| crystal | space group | system | theory | remark | EA [eV] | experiment |
|---|---|---|---|---|---|---|
| Al3InP2Sb2 (010) surface | Cm, monoclinic | d_slab = 6.3 Å | PBEsol | - | 4.77 | - |
| diamond cubic Si (001) surface | - | 21.7 Å slab, dangling bonds saturated with H | HSE06@PBE | - | 3.72 | - |
| CrOCl | - | neutral vacant Cl site in a sheet, supercell of 24 atoms | LDA | doubtful | 5.08 | - |
| InGaSe2 | P3m1, trigonal | sheet, 2 layers thick | PBE+D3(BJ) | doubtful | 4.36 | - |
| cubic SrF2 (111) surface | Fm-3m, cubic | d_slab = 6.8 Å | HSE06@PBE | - | 1.21 | - |
| Sn2SbCl (11-20) surface | R-3m, rhombohedral | d_slab = 9.0 Å | WC | - | 3.96 | - |
| MgSiO3 | C2/m | (100) surface, 10.3 Å film | PBEsol | - | 3.34 | - |
| Pb3S2Se | P-3m1 | (11-20) surface, 8.6 Å film | HSE06 | - | 3.15 | - |
| 2H-WS2 | P63/mmc, hexagonal | sheet, 1 ML | HSE06@PBE | - | 3.54 | WS2 (R3m): electron affinity 3.62 eV (film, 1 layer, inverse photoemission with UPS) |
| Y2O3 (0001) surface | R-3c, rhombohedral | d_slab = 5.0 Å | LDA | - | 1.46 | Y2O3 (Ia-3): electron affinity 1.84 eV |
| Pb2SSe | P4mm | (110) surface, 18.4 Å film | LDA | - | 3.95 | - |
| InAl4P3As2 (100) surface | Imm2, orthorhombic | d_slab = 8.0 Å | PBEsol | - | 4.32 | - |